Computed values

Formula; Space group; Method; Result; experiment
orthorhombic Ag2 Se4 Sr1 Ti1; I222, #23; HSEsol; formation energy -1.04 eV/atom; -
Na2ZrCl6; P321; r2SCAN; magnetic moment 0.00 μB/atom; -
hexagonal scandium(III) fluoride (ScF3); P6/mmm, #191; r2SCAN; bulk modulus 72 GPa; ScF3 (Pm-3m): bulk modulus 60 GPa (powder, high-pressure diffraction in silicone oil)
tetragonal Co3 Fe2 Ru1 Si2; P-4m2, #115; r2SCAN+rVV10; "largest atomic moment 3.10 μB; magnetisation 1.40 T; size of the spin polarisation at Fermi level 84 %; lead of parallel spins over the best other order 81 meV per magnetic atom"; -
GeI3; R-3; r2SCAN+rVV10; formation energy -0.11 eV/atom; -
trigonal N3 P1 W1; P31m, #157; r2SCAN; "density 8.56 g/cm³; energy above competing phases 17 meV/atom; cohesive energy 5.63 eV/atom; states at Fermi level 0.21 per eV per atom"; -
rhombohedral I2 Lu1 O2 Y1; R3m, #160; r2SCAN+rVV10; formation energy -2.92 eV/atom; -
tetragonal Al1 F2 H1 O1; I4_1/amd, #141; PBE; "density 2.23 g/cm³; energy above competing phases 3 meV/atom; cohesive energy 4.92 eV/atom"; -